r²SCAN predicts that monoclinic Cs2MgNa2O4Zn (#5) (remark: doubtful) has an orientationally averaged effective hole mass (harmonic average) of 2.121 mₑ.
PET-MAD-S 1.6 (machine-learned potential) gives orthorhombic Mo2P4TaW (#25) an enthalpy of formation of -0.68 eV/atom.
PET-OMAD-S+D3(BJ) (machine-learned potential) gives wurtzite BeO (#186) ((10-10) in-plane biaxial strain of -2%) a mean atomic volume of 6.6 Å³ per atom. Experiment gives unstrained BeO (P63mc) a volume of 6.90 Å³/atom (diffraction).
LDA gives rhombohedral Na2O6SeSi (#146) a computed VBM–CBM gap of 2.94 eV.
HISS predicts that 211 MAX phase AlCV2 ((11-20) in-plane biaxial strain of -1.5%) has an electronic density of states near the Fermi level (within about 0.2 eV) of 0.363 states/eV per atom, an E_strained − E_unstrained of 5.244 meV atom⁻¹ and a mean in-plane stress (negative in compression) of -5.805 GPa.
PET-OMat-S (machine-learned potential) predicts that orthorhombic GaMg2Si (#38) has a G_Hill of 26.69 GPa, a polycrystalline Young's modulus (Hill) of 69.03 GPa, a Poisson's ratio from the Hill-averaged bulk and shear moduli of 0.293, a polycrystalline longitudinal sound velocity of 5.411 km s⁻¹, an aggregate shear-wave velocity VS of 2.927 km s⁻¹ and a Debye temperature derived from elastic moduli of 361.3 K.
GGA-PBEsol predicts that orthorhombic Al3As4In2N (#44) has an incompressibility of 75 GPa.
r²SCAN gives L12 NbRu3 (#221) ((111) in-plane biaxial strain of -0.8%) a minimum optical phonon frequency ω_min at the Γ point (imaginary modes negative) of 137.2 cm-1.